{"compound": "CuAl2AsS2", "space_group": "No. 119", "method": "HSE", "remark": "without LO-TO splitting", "highest-frequency Γ mode without LO–TO splitting [cm-1]": 461}
{"compound": "MgCu4Sn", "space_group": "No. 216", "system": "+2% biaxial strain parallel to (001), zero out-of-plane strain", "method": "GGA-PBEsol", "remark": "without LO-TO splitting", "highest-frequency Γ mode without LO–TO splitting [cm-1]": 290}
{"compound": "Ba2SrH3O3Br3", "space_group": "No. 146", "method": "r²SCAN", "computed band-gap energy [eV]": 4.9}
{"compound": "Rb3AuC4N4", "space_group": "No. 161", "method": "PET-MAD-S 1.6 (machine-learned potential)", "heat of formation [eV/atom]": -0.3}
{"compound": "MnPt5", "space_group": "No. 65", "method": "vdW-DF", "computed band-gap energy [eV]": 0.0}
{"compound": "ordered V5In0.5Ga0.5", "space_group": "No. 12", "system": "biaxially strained by +2% in the (100) plane", "method": "TM", "volume per atom [Å³/atom]": 14}
{"compound": "MgScZr", "space_group": "No. 107", "method": "r²SCAN", "bulk resistivity at room temperature [μΩ·cm]": 43}
{"compound": "ordered BaS0.2Se0.8", "space_group": "No. 71", "method": "LAK", "remark": "doubtful: it includes the strain energy of another functional's geometry", "heat of formation [eV/atom]": -2.3}
{"compound": "Na2SnZrS4", "space_group": "P2/m", "method": "GGA-PBEsol", "B0 [GPa]": 45}
{"compound": "infinite-layer SrCuO2", "system": "biaxially strained by -1.6% in the (001) plane", "method": "DFT-LDA", "remark": "without LO-TO splitting", "highest-frequency Γ mode without LO–TO splitting [cm-1]": 609, "measured": "unstrained SrCuO2 (Cmcm): highest zone-centre phonon 580 cm⁻¹ (single crystal, polarized far-infrared reflectivity fit)"}
{"compound": "rhombohedral Al4C3", "system": "uniaxial strain ε = -1% along [1-100]", "method": "GGA-PBEsol", "E_strained − E_unstrained [meV per atom]": 1.068, "axial stress under uniaxial loading (tensile positive) [GPa]": -2.857}
{"compound": "SrZn2GaGe", "space_group": "No. 107", "method": "PET-OMAD-S (machine-learned potential)", "lowest zone-center optical phonon frequency (negative if imaginary) [cm-1]": 56.72}